First-principles data

When Li4GeS4 (space group Pnma) is calculated with vdW-DF2, the formation enthalpy is -1.2 eV per atom.
We ran r2SCAN+D3 on hexagonal nickel(II) sulfide (remark: D3 may have made this false) and found that its lattice parameter along the a axis is 3.446 angstrom and its length of lattice vector c is 5.372 angstrom. When it is measured, a = 3.439, c = 5.348 Å (NiAs type, form stable above 485 C).
We ran DFT-PBEsol on wurtzite cadmium sulfide (remark: the highest of several in any direction) and found that its νLO(Γ) is 291 cm^-1. In the lab, CdS (P63mc) shows a zone-centre LO phonon of 305 cm⁻¹ (bulk value, Raman).
We ran PBE0 on Rb(H2SeO3)(HSeO3) (space group P2_12_12_1) (r2SCAN-optimized structure) and found that its theoretical minimum direct band gap is 6.48 eV. Experimentally, it has an optical gap of 4.84 eV (single crystal, 293 K, optical absorption edge).
We ran vdW-DF2 on Cs2Hg3I8 (space group Cm) and found that its formation enthalpy is -0.7 eV per atom.
We ran r2SCANh on carbon (space group Fd-3m) and found that its νTO(Γ) is 1351 cm^-1 and its νLO(Γ) is 1351 cm^-1. When it is measured, the zone-centre TO phonon is 1282 cm⁻¹ (diamond, 298 K, isotopically enriched 13C, degenerate TO/LO, approximate) and the zone-centre LO phonon is 39.9 THz (diamond, 300 K, degenerate TO/LO mode, Raman spectroscopy).
When zinc-blende boron phosphide (space group F-43m) (r2SCAN-optimized structure) is calculated with r2SCAN's gap plus its shift to 300 K, by r2SCAN's harmonic phonons, and in part a learned potential's expansion of a structure that it relaxed and DFT didn't, the theoretical Eg is 1.3 eV. In the lab, it shows a band gap of 2.2 eV (powder, optical spectroscopy).
We ran RPBE on Na2Ti2Sb2O (space group I4/mmm) (remark: in its own antiferromagnetic order) and found that its net magnetic moment μ is 0.0 μ_B/atom.
When BaTiSi3O9 (space group P-6c2) is calculated with revPBE, the volume per atom is 14 Å3/atom. Measurements on it find a volume of 13.31 Å³/atom (diffraction).
We ran HSE06+D3 on BaSn5 (space group P6/mmm) and found that its lattice parameter along the a axis is 5.239 angstrom and its length of lattice vector c is 6.996 angstrom. Measurements on BaSn5 (P6/mmm) find a = 5.368, c = 7.097 Å (hexagonal, AlB2-derived variant, 300 K, powder x-ray diffraction with Si internal standard).
When α-cobalt (space group P6_3/mmc) is calculated with RPBE, the elastic constant C33 is 375 GPa, the elastic constant C44 is 87.9 GPa and the elastic constant C66 is 86.3 GPa. Measurements on Co (P63/mmc) find a C33 of 358.1 GPa (hcp), a C44 of 75.5 GPa (hcp, single crystal, 298 K) and a C66 of 71 GPa (hcp, 298 K).
When zinc-blende indium phosphide is calculated with r2SCAN+D4 (remark: without LO-TO splitting), the top zone-centre optical mode is 300 cm^-1. In the lab, it shows a highest zone-centre phonon of 306.9 cm⁻¹ (zinc blende (B3), confocal micro-Raman).